ordered Sn$_{0.1}$Si$_{0.4}$Ge$_{0.5}$ [Cm] was studied in r2SCAN meta-GGA, where its lattice parameter a equals 13.24 angstrom, its unit-cell parameter b equals 3.997 angstrom, its cell length c equals 9.793 angstrom, its D$_{calc}$ equals 4.369 g/cm^3, its mean distance to the closest neighbouring atom equals 2.417 angstrom and its lattice angle β of the conventional cell equals 119.4 degrees.
TiO2 [Pnma] (-4.5% biaxial strain in the (001) plane, other dimensions held) was studied in DFT (PBEsol) (remark: without LO-TO splitting), where its ω$_{max}$(Γ) equals 977 1/cm. As measured, unstrained TiO2 (rutile, P42/mnm) has a highest zone-centre phonon of 826 cm⁻¹ (single crystal, B2g mode).
calcite calcium carbonate was studied in PBE0@PBE, where its computed band-gap energy equals 8.0 eV.
wurtzite boron monophosphide (+2% (0001) biaxial strain) was studied in DFT (PBE), where its softest optical mode frequency at q = 0 (negative if unstable) equals 213.4 1/cm and its direction-averaged optical dielectric constant equals 9.092. In experiments on unstrained BP (F-43m), the electronic permittivity is 7.8 (300 K).
HfPdSe$_{4}$ [P2/m] (+1.5% (100) biaxial strain) was studied in rev-vdW-DF2, where its lattice parameter a equals 5.778 angstrom, its unit-cell parameter b equals 3.809 angstrom, its cell length c equals 6.260 angstrom, its D$_{calc}$ equals 7.243 g/cm^3, its mean distance to the closest neighbouring atom equals 2.595 angstrom and its min. Pd–1NN distance equals 2.558 angstrom.
dibismuth tritelluride [R$\bar{3}$m] was studied in vdW-DF-C09, where its cell volume per atom equals 34 Å³/atom. When it is measured, the volume is 33.87 Å³/atom (diffraction).
scandium orthotantalate [Cmc2$_{1}$] was studied in DFT (PBEsol), where its ΔE$_{f}$ equals -3.1 eV/atom.
Within PET-MAD-S 1.6 (machine-learned potential), hcp iridium [P6$_{3}$/mmc] (-2% (0001) biaxial strain) is found to have a strain-induced change in total energy of 21.56 meV per atom and an average in-plane stress (tensile positive) of -12.85 GPa.
KPdIn [F-43m] (at 1.5 GPa) was studied in DFT (PBE), where its lattice parameter a equals 6.925 angstrom, its D$_{calc}$ equals 5.208 g/cm^3 and its mean distance to the closest neighbouring atom equals 2.998 angstrom.
MgHfTa2O8 [C2] (+0.5% uniaxial strain along [001]) was studied in DFT (PBE), where its longest Mg bond length in the first coordination shell equals 2.275 angstrom and its mean transverse strain ε$_{trans}$ equals -0.175 %.
CdI2-type magnesium dibromide [P$\bar{3}$m1] was studied in DFT-LDA, where its G$_{Hill}$ equals 14.13 GPa, its polycrystalline Young's modulus (Hill) equals 35.63 GPa, its elastic constant C$_{11}$ equals 65.11 GPa, its elastic constant C$_{12}$ equals 18.13 GPa and its elastic constant C$_{13}$ equals 10.91 GPa.
ordered MoSe$_{0.5}$Te$_{1.5}$ [Imm2] (+2% (010) biaxial strain) was studied in DFT-LDA, where its strain-induced change in total energy equals 9.988 meV per atom and its average in-plane stress (tensile positive) equals 3.316 GPa.